crystal	symmetry	case	theory	remark	result	experimental value
rutile-type silicon(IV) oxide	-	+6.75% [001]/[110] shear strain	DFT (LDA)	-	conduction-band effective mass 0.46 m_0	SiO2 (amorphous): electron mass = 0.5 m_e (film, tunnelling effective mass, thermally grown thin oxide, Fowler-Nordheim tunnelling)
CaO2Pb	P-6m2	-	r2SCAN+D3(BJ)	-	formation energy per atom -2.03 eV/atom	-
gallium mononitride (GaN)	-	-2% axial strain in the [1-100] direction	PBE0@PBE	-	calculated direct gap Eg,dir 3.826 eV	unstrained GaN (wurtzite, P63mc): band gap = 3.4 eV (optical)
HfLa2O6Sr	P21/c	+3.6% [001]/[010] shear strain	DFT (LDA)	-	strain energy 3.910 meV/atom; tangential stress 2.362 GPa	-
GaIn3N6Sc2	Cm	-	PET-MAD-S 1.6+D3(BJ) (machine-learned potential)	-	cell volume per atom 11.5 Å^3/atom	-
CNbSiTi	R3m	-	DFT-PBEsol	-	density of states N(E) averaged over approximately EF ± 0.2 eV 0.584 states/eV per atom; mean magnitude of the group velocity on the Fermi surface 4.258 10⁵ m/s	-
InN2Sc	R-3m	under an applied pressure of 4 GPa	DFT-PBE	without LO-TO splitting	highest phonon wavenumber at q = 0 (without LO–TO splitting) 579 cm^-1	-
r-BN	R3m	-	rVV10	-	C33 36.72 GPa; C44 5.11 GPa; polycrystalline Poisson's ratio ν (Hill average) 0.221	BN (cubic, F-43m): Poisson's ratio = 0.121 (298 K, isotropic aggregate average from single-crystal elastic constants)